pyrite-type MgTe2, -0.75% biaxial strain parallel to (111) | DFT (LDA) (remark: without LO-TO splitting) | highest phonon wavenumber at q = 0 (without LO–TO splitting) 244 1/cm
hexagonal GaInO6Sc2 [P-6m2, #187] | MACE-MPA-0 (machine-learned potential) (remark: without LO-TO splitting) | highest phonon wavenumber at q = 0 (without LO–TO splitting) 673 1/cm
tetragonal Li2S4SnZn [I-4, #82] | SevenNet-0 (machine-learned potential) (remark: without LO-TO splitting) | highest phonon wavenumber at q = 0 (without LO–TO splitting) 320 1/cm
tetragonal HfSe2 [P4_2/mnm, #136] | DFT-PBEsol (remark: without LO-TO splitting) | highest phonon wavenumber at q = 0 (without LO–TO splitting) 248 1/cm
trigonal ordered InSe0.5S0.5 [P-3m1, #164] | MACE-MPA-0+D3(BJ) (machine-learned potential) (remark: without LO-TO splitting) | highest phonon wavenumber at q = 0 (without LO–TO splitting) 275 1/cm
rhombohedral ordered Sc0.5Ga0.5N [R-3m, #166], constrained to the ScAlN2 lattice | DFT-PBEsol (remark: without LO-TO splitting) | highest phonon wavenumber at q = 0 (without LO–TO splitting) 684 1/cm
cubic AsGePt [F-43m, #216] | DFT-r2SCAN (remark: without LO-TO splitting) | highest phonon wavenumber at q = 0 (without LO–TO splitting) 159 1/cm
cubic O3PbTi [Pm-3m, #221] | DFT-PBEsol (remark: without LO-TO splitting) | highest phonon wavenumber at q = 0 (without LO–TO splitting) 496 1/cm [experimental value: O3PbTi (tetragonal, P4mm): highest zone-centre phonon 794 cm⁻¹ (single crystal, A1(LO3) mode, Raman)]
monoclinic Al2B4N3PSb2 [Pm, #6] | MACE-MPA-0 (machine-learned potential) (remark: without LO-TO splitting) | highest phonon wavenumber at q = 0 (without LO–TO splitting) 935 1/cm
monoclinic In4OTe5 [Cm, #8] | DFT-PBEsol (remark: without LO-TO splitting) | highest phonon wavenumber at q = 0 (without LO–TO splitting) 638 1/cm
rock-salt TiN [Fm-3m], at 6 GPa | DFT-PBE (remark: without LO-TO splitting) | highest phonon wavenumber at q = 0 (without LO–TO splitting) 529 1/cm
tetragonal O2RuS2Sr2 [I4/mmm, #139] | MACE-MPA-0 (machine-learned potential) (remark: without LO-TO splitting) | highest phonon wavenumber at q = 0 (without LO–TO splitting) 347 1/cm
SiGe [I-4m2], +3% uniaxial strain along [110], other dimensions held | DFT-r2SCAN (remark: without LO-TO splitting) | highest phonon wavenumber at q = 0 (without LO–TO splitting) 464 1/cm [experimental value: Si0.5Ge0.5 (diamond-type random alloy, Fd-3m): highest zone-centre phonon 490 cm⁻¹ (film, 300 K, Raman scattering)]
3R-MoSe2, -3% biaxial strain parallel to (0001) | DFT (LDA) (remark: without LO-TO splitting) | highest phonon wavenumber at q = 0 (without LO–TO splitting) 360 1/cm [experimental value: MoSe2 (2H, P63/mmc): highest zone-centre phonon 353 cm⁻¹ (few layers, film, 2 layers, 300 K, confocal Raman)]
Li6PBi [P-6m2] | DFT-PBEsol (remark: without LO-TO splitting) | highest phonon wavenumber at q = 0 (without LO–TO splitting) 492 1/cm
tetragonal AlLaSi [I4_1md, #109], +2% biaxial strain parallel to (001) | PBEsol+D3(BJ) (remark: without LO-TO splitting) | highest phonon wavenumber at q = 0 (without LO–TO splitting) 446 1/cm [experimental value: unstrained AlLaSi (body-centered tetragonal, LaPtGe-type, I41md): highest zone-centre phonon 422 cm⁻¹ (single crystal, 300 K, polarized Raman spectroscopy)]
cubic As4Ge3 [I-43d, #220], -0.8% biaxial strain parallel to (001) | DFT-PBEsol (remark: without LO-TO splitting) | highest phonon wavenumber at q = 0 (without LO–TO splitting) 262 1/cm
orthorhombic H2NNa, [001] axis strained uniaxially by +1.5% | DFT-PBEsol (remark: without LO-TO splitting) | highest phonon wavenumber at q = 0 (without LO–TO splitting) 3352 1/cm [experimental value: unstrained H2NNa (Fddd): highest zone-centre phonon 3261 cm⁻¹ (powder, 295 K, Raman spectroscopy)]
tetragonal AlIn2Sb3 [I-4m2, #119] | PET-OMat-S (machine-learned potential) (remark: without LO-TO splitting) | highest phonon wavenumber at q = 0 (without LO–TO splitting) 293 1/cm
ZrFeH2 [Cmmm] | MACE-MPA-0 (machine-learned potential) (remark: without LO-TO splitting) | highest phonon wavenumber at q = 0 (without LO–TO splitting) 1414 1/cm
Zn5HgSe2Te4 [P3m1] | DFT-PBE (remark: without LO-TO splitting) | highest phonon wavenumber at q = 0 (without LO–TO splitting) 217 1/cm
Na4AsBr [I4/mmm], -2% biaxial strain in the (001) plane | DFT (LDA) (remark: without LO-TO splitting) | highest phonon wavenumber at q = 0 (without LO–TO splitting) 232 1/cm
hexagonal MoP2 [P6_3/mmc, #194] | PET-OMAD-S (machine-learned potential) (remark: without LO-TO splitting) | highest phonon wavenumber at q = 0 (without LO–TO splitting) 538 1/cm
Ga2AlN2As [P3m1] | PET-OMat-S (machine-learned potential) (remark: without LO-TO splitting) | highest phonon wavenumber at q = 0 (without LO–TO splitting) 686 1/cm